Simulation summary

According to HSE, rhombohedral YRbO2 (space group R-3m) has a cell volume per atom of 19.5 Å³/atom. According to DFT-LDA, cubic PdAl2 (space group Fm-3m) has a cell volume per atom of 16.6 Å³/atom. According to r²SCAN, cubic Mo3Pb (space group Pm-3n) has a cell volume per atom of 17.1 Å³/atom. At the r²SCAN level, orthorhombic Cu2SnS3 (space group Imm2) ((001)-plane biaxial strain: +2%) shows a cell volume per atom of 20.3 Å³/atom. Measurements on unstrained Cu2SnS3 (Cc) find a volume of 20.06 Å³/atom (293 K, diffraction).